Calculated properties

## Li4NbCu3O8 (C2/m)
r2SCAN results
calculated VBM–CBM gap: 0.00 eV

## MgZnIr4O8 (F-43m, cubic)
PBEsol+U results
calculated VBM–CBM gap: 0.78 eV

## Na2TaNbO6 (Fm-3m, cubic), under an applied pressure of 12 GPa
HSEsol results
calculated VBM–CBM gap: 3.32 eV

## BaCaZr2O6 (P4/mmm)
HSE06 results
calculated VBM–CBM gap: 4.73 eV

## PbO (P4/nmm, tetragonal), constrained to the SnO lattice
LDA results
calculated VBM–CBM gap: 0.44 eV
experiment: unstrained PbO (tetragonal alpha-PbO, P4/nmm): band gap 1.9 eV (optical measurement)

## GaIn5N6 (P-6m2, hexagonal)
HSE06 results
calculated VBM–CBM gap: 0.74 eV

## Hf2Zr3Ti2N7 (C2/m, monoclinic), [001] axis strained uniaxially by -1%
PBEsol results
calculated VBM–CBM gap: 0.00 eV

## GaTeCl, 2D sheet
PBE0@PBE results
calculated VBM–CBM gap: 3.78 eV

## ZnSe
PBE results
calculated VBM–CBM gap: 1.25 eV
experiment: band gap 2.8 eV (cubic)

## GeBiSbTe4, 2D sheet
r2SCAN results
calculated VBM–CBM gap: 0.53 eV

## FePd2Pt (Pmmm, orthorhombic)
r2SCAN+rVV10 results
calculated VBM–CBM gap: 0.00 eV

## AgLaNCl (R3m), +3% biaxial strain in the (0001) plane, other dimensions held
LDA results
calculated VBM–CBM gap: 1.55 eV

## SrAl2SnO6 (I-42m, tetragonal), under an applied pressure of 6 GPa
PBE0@PBE results
calculated VBM–CBM gap: 3.23 eV

## TiPt3SSe7 (Pm, monoclinic), under an applied pressure of 2 GPa
r2SCAN results
calculated VBM–CBM gap: 0.00 eV

## PbSi2Ge3 (I-4m2, tetragonal), constrained to the SnSi2Ge3 lattice
LDA results
calculated VBM–CBM gap: 0.00 eV

## Sr2AlTaO6 (P4/mmm), +2% biaxial strain in the (001) plane, other dimensions held
RPBE results
calculated VBM–CBM gap: 1.15 eV